First-principles data

Hf2Ta3C5 (space group R-3m, no. 166), +2% (0001) biaxial strain by PBEsol => cell volume per atom 11.7 Å³/atom
MgCd2ZnS4 (space group P3m1, no. 156) by PBEsol => cell volume per atom 22.7 Å³/atom
ordered W0.25Mo0.75Te2 (space group P-6m2, no. 187), +2.4% (0001) biaxial strain by rev-vdW-DF2 => cell volume per atom 26.3 Å³/atom
RuNiPd (space group Fmm2, no. 42) by PBE => cell volume per atom 13.7 Å³/atom
Sn (space group Ia-3) by LAK => cell volume per atom 35.4 Å³/atom [expt.: Sn (I41/amd): volume 27.06 Å³/atom (298 K, diffraction)]
Ga2Al2NP3 (space group Cm) by PBE => cell volume per atom 17.9 Å³/atom
YInAlAs3 (space group I4mm, no. 107) by PBE => cell volume per atom 22.9 Å³/atom
hcp Tc by PBE => cell volume per atom 14.6 Å³/atom [expt.: volume 14.30 Å³/atom (diffraction)]
Pt3PdGeSi3 (space group Pm, no. 6), -0.5% (010) biaxial strain by PET-MAD-S 1.6 (machine-learned potential) => cell volume per atom 15.3 Å³/atom
Sr2TiMnO6 (space group P4/mmm, no. 123) by PBEsol (remark: not the ground state) => cell volume per atom 11.3 Å³/atom
Li2Sn2C3 (space group R3m, no. 160) by PBEsol => cell volume per atom 13.9 Å³/atom
WNbAl10 (space group P312, no. 149), -3% uniaxial deformation along [0001] by PBEsol => cell volume per atom 15.4 Å³/atom
gamma-MgH2 (space group Pbcn, no. 60) by SevenNet-l3i5 (machine-learned potential) => cell volume per atom 10.0 Å³/atom [expt.: MgH2 (P42/mnm): volume 10.27 Å³/atom (diffraction)]
ordered TiSi0.5Ge0.5 (space group Pmmm, no. 47), -1% (001) biaxial strain by PBEsol => cell volume per atom 14.8 Å³/atom
GaScO3 (space group R3, no. 146) by MACE-MPA-0 (machine-learned potential) => cell volume per atom 11.4 Å³/atom
ordered AlP0.5As0.5 (space group R3m, no. 160) by PBE => cell volume per atom 22.2 Å³/atom
Sn3SiO8 (space group Cmmm), Pmmm order with 50% unlike pairs by PBE => cell volume per atom 11.4 Å³/atom
ZnSiN2 (space group R3m, no. 160), 10 GPa by PBE+D3(BJ) => cell volume per atom 10.0 Å³/atom
ScNbMo2 (space group P2/m) by PET-MAD-S 1.6 (machine-learned potential) => cell volume per atom 17.4 Å³/atom
MgS (space group P63mc, no. 186), 1.5 GPa by CHGNet 0.3.0 (machine-learned potential) => cell volume per atom 22.4 Å³/atom [expt.: MgS (Fm-3m) at ambient pressure: volume 17.61 Å³/atom (diffraction)]
GeSb2Se4 (space group I-4m2), at 1 GPa by LDA => cell volume per atom 24.5 Å³/atom
Ta2S5 (space group Cmmm, no. 65), 3 GPa by MACE-MPA-0 (machine-learned potential) => cell volume per atom 23.6 Å³/atom
W2MoS3Se3 (space group Cm), +0.75% biaxial strain in the (001) plane by PBE+D3(BJ) => cell volume per atom 18.8 Å³/atom
2H-Ag, +1% uniaxial deformation along [0001] by LDA => cell volume per atom 16.2 Å³/atom [expt.: unstrained Ag (P63/mmc): volume 17.81 Å³/atom (diffraction)]